First-principles data

crystal, space group, case, experimental value, functional, remark, result
RbKAuAs, P21/m, -, -, DFT (PBEsol), -, Debye temperature (elastic) 144.1 K
ZrSc2Pt3Pd3In3, Imm2, -, -, MS0, -, V/N 17.4 Å^3/atom
Rb2MgO2, Ibam, -, -, DFT (r2SCAN), -, V/N 19.0 Å^3/atom
Cs2SrF4, I4/mmm, at a pressure of 2 GPa, -, hybrid DFT (HSE06), -, volumetric change -5.441 %
wurtzite magnesium telluride, -, -, volume = 33.00 Å³/atom (diffraction), PET-OMAD-S (machine-learned potential), -, V/N 33.3 Å^3/atom
BaPdCuGa, R3m, +3% (0001) biaxial strain, -, DFT (r2SCAN), -, out-of-plane strain normal to (0001) -1.359 %
ordered GeS0.5Te0.5, Cm, -1% (001) biaxial strain, -, PET-MAD-S 1.6 (machine-learned potential), doubtful: it relaxed to a cell whose proportions differ from the given one's by over 8%, "lattice thermal conductivity at room temperature, averaged over x, y and z 2.037 W m-1 K-1; orientation-averaged phonon thermal conductivity at room temperature for isotopically pure material 2.061 W m-1 K-1"
Fr2Na3ICl4, Cm, -, -, PET-MAD-S 1.6 (machine-learned potential), -, Voigt–Reuss–Hill shear modulus 6.78 GPa; E_VRH 17.94 GPa; largest normal-mode wavenumber at the simulation cell's Brillouin-zone center 199.3 cm-1; Fr2Na3I5–Fr2Na3Cl5 mixing energy (C2/m endmembers as reference) 17.70 meV atom⁻¹; Poisson's ratio (Hill) 0.323; longitudinal wave speed cL in a polycrystal 2.596 km/s
9R copper, -, -, -, DFT (PBEsol), -, in-plane ρ0 × λ (⊥ c) 6.719 10⁻¹⁶ Ω m²; (ρλ)_c 6.990 10⁻¹⁶ Ω m²
TaZr3Ga2, Fmm2, -, -, DFT (r2SCAN), -, V/N 19.3 Å^3/atom
In4NP2As, Cm, -, -, DFT (PBEsol), without LO-TO splitting, top zone-centre optical mode 490 cm-1
Al5C3N, P63mc, -3% biaxial strain in the (10-10) plane, -, DFT (r2SCAN), -, "lowest optical phonon frequency at Γ (imaginary shown as negative) 87.43 cm-1; orientationally averaged electronic relative permittivity εr,∞ 6.412; n_avg (long-wavelength limit, mean over directions) 2.532"
In2AlP3, P-3m1, -2% (0001) biaxial strain, -, CHGNet 0.3.0 (machine-learned potential), -, total energy per atom referenced to zero strain 4.056 meV atom⁻¹; average of the two in-plane principal stresses (tension taken as positive) -1.756 GPa
Sr2CdSi, Amm2, on the lattice of Sr2InSi, -, hybrid DFT (HSE06), -, density of states within about 0.2 eV of the Fermi energy 0.480 states/eV per atom; average electron speed at the Fermi level 2.966 10⁵ m/s
MgBiSbF12, P1, -1.5% (001) biaxial strain, -, rVV10, -, V/N 13.4 Å^3/atom
MnPt5Fe2, I4/mmm, -, -, DFT (r2SCAN), not the ground state, V/N 14.6 Å^3/atom
Zr2Co2Ag, Immm, -1.5% (001) biaxial strain, -, optB88-vdW+SOC, -, density of states within about 0.2 eV of the Fermi energy 0.890 states/eV per atom; maximum local spin moment 0.304 Bohr magnetons; maximum on-site orbital magnetic moment (absolute value) 0.026 Bohr magnetons
Sr2Ca2Mg2SbAsP2, Cm, -, -, SOGGA, -, V/N 25.8 Å^3/atom
GeSi7, R3, -, -, DFT (r2SCAN), -, density of states within about 0.2 eV of the Fermi energy 0.051 states/eV per atom
Zr4SnPN2, P-6m2, -, -, DFT (PBEsol), -, incompressibility 170 GPa
Ca4SbTe2Cl, I4/mmm, -, -, mBEEF, doubtful, conduction-band effective mass 0.43 m_e
Hf2CAs, R3m, -, -, DFT (PBEsol), -, lowest optical phonon frequency at Γ (imaginary shown as negative) 136.3 cm-1; phonon resistivity ρph perpendicular to c at room temperature 40.37 μΩ·cm; e-ph resistivity at room temperature (I ∥ c) 54.25 μΩ·cm; electron-phonon mass enhancement parameter λ 1.065; electron MFP at room temperature 2.794 nm
LiSeSbS, Pm, on the lattice of LiSeAsS, -, DFT (r2SCAN), without LO-TO splitting, top zone-centre optical mode 355 cm-1
LaCaAuAg, F-43m, keeping the SrCaAuAg lattice, -, r2SCAN+SOC, -, density of states within about 0.2 eV of the Fermi energy 0.712 states/eV per atom; average electron speed at the Fermi level 4.363 10⁵ m/s